Simulation summary

We ran r2SCAN and HSE06 on CaFeOS (No. 186) and found that its static permittivity is 11.2.
When BeSb₂ (No. 15) is calculated with r2SCAN and r2SCAN+rVV10, the static permittivity is 15.0.
When 2H-MoSe2 (P63/mmc) is calculated with r2SCAN and r2SCAN+rVV10, the static permittivity is 13.1. When it is measured, the static permittivity is 17.8 (2H, in the basal plane, infrared reflectivity).
We ran r2SCAN and HSE06 on double perovskite LiSm₂IrO₆ and found that its static permittivity is 18.7.
We ran r2SCAN meta-GGA on tetragonal LaVO4 (I41/amd) and found that its static permittivity is 12.0.
When CaSnTeO6 (P-31c) is calculated with r2SCAN meta-GGA, the static permittivity is 9.0.
We ran r2SCAN meta-GGA on BaYAgO3 (P21/m) and found that its static permittivity is 13.2.
We ran r2SCAN+U and HSE06 on spiroffite (Mn₂Te₃O₈) and found that its static permittivity is 16.7.
We ran r2SCAN and r2SCAN+rVV10 on Ba₃LaScS₆ (No. 167) and found that its static permittivity is 14.7.
We ran r2SCAN meta-GGA on Ca₂PdF₆ (No. 64) and found that its static permittivity is 6.7.
We ran r2SCAN meta-GGA on Rb₂ThSi₃O₉ (No. 176) and found that its static permittivity is 8.1.
When CuVF₆ (No. 2) is calculated with r2SCAN and HSE06, the static permittivity is 7.3.
We ran r2SCAN+U and HSE06 on CaWF5 (C2/c) and found that its static permittivity is 5.3.
When M'-LuTaO₄ is calculated with r2SCAN meta-GGA, the static permittivity is 18.1. When it is measured, the static permittivity is 16.2 (M'-type fergusonite, P2/a, ceramic, 300 K, infrared reflectivity fit).
We ran r2SCAN+U and HSE06 on VP2O7 (Fdd2) and found that its static permittivity is 5.1.
When Cs₃Er₂I₉ (No. 194) is calculated with r2SCAN and r2SCAN+rVV10, the static permittivity is 7.5.
We ran r2SCAN meta-GGA on La₂O₂(O₂) (No. 12) and found that its static permittivity is 15.5.
We ran r2SCAN meta-GGA on AlZrSbO₆ (No. 102) and found that its static permittivity is 16.3.
We ran r2SCAN and r2SCAN+rVV10 on AuGaSe2 (P42/m) and found that its static permittivity is 6.8.
When BaMg₂S₃ (No. 71) is calculated with r2SCAN meta-GGA, the static permittivity is 14.4.
We ran r2SCAN and HSE06 on NpO₂ (No. 225) and found that its static permittivity is 19.4.
We ran r2SCAN meta-GGA on KZnBe₃F₉ (No. 188) and found that its static permittivity is 4.5.
When CaMg₁₄ZnO₁₆ (No. 123) is calculated with r2SCAN meta-GGA, the static permittivity is 11.7.
We ran r2SCAN meta-GGA on LiSrP (No. 194) and found that its static permittivity is 19.7.